Calculated properties

According to SCAN, Al2Ga4N3P3 in P3m1 (at 6 GPa) has a calculated E_gap of 0.00 eV.

According to MACE-MPA-0 (machine-learned potential), a nanosheet of MoNbS3Se (+0.75% uniaxial strain along a shortest lattice vector) has a strain energy per atom of 0.486 meV per atom and a uniaxial stress (tension positive) of 0.674 N/m.

According to SevenNet-l3i5+D3(BJ) (machine-learned potential), BaHf2O6Sr in Pmm2 (+2% biaxial strain in the (100) plane) has a volume of 14.7 Å^3/atom.

According to SevenNet-l3i5 (machine-learned potential), Co2InZr2 in P4/mbm (+3% uniaxial strain along [100], other dimensions held) has a strain energy per atom of 7.294 meV per atom and a uniaxial tensile stress (negative in compression) of 4.348 GPa.

In the lab, InTe (Fm-3m) shows a volume of 29.22 Å³/atom (diffraction). At the PET-OMAD-S (machine-learned potential) level, tetragonal InTe in I4/mcm shows a volume of 30.6 Å^3/atom.

According to r2SCAN meta-GGA, WTi2VS8 in Cmm2 (+3.6% biaxial strain in the (001) plane) has a longest Ti–X distance (X = first-shell neighbor) of 2.590 Å and an ε⊥ (normal to the (001) plane) of -2.203 %.

According to GGA-PBE, Rb6O2ClI in P4/mmm has a ΔEf of -1.28 eV per atom.

According to EAM (force field), AlCuNiW in P4mm (remark: doubtful: it relaxed to a cell whose proportions differ from the given one's by over 8%) has a volume of 14.0 Å^3/atom.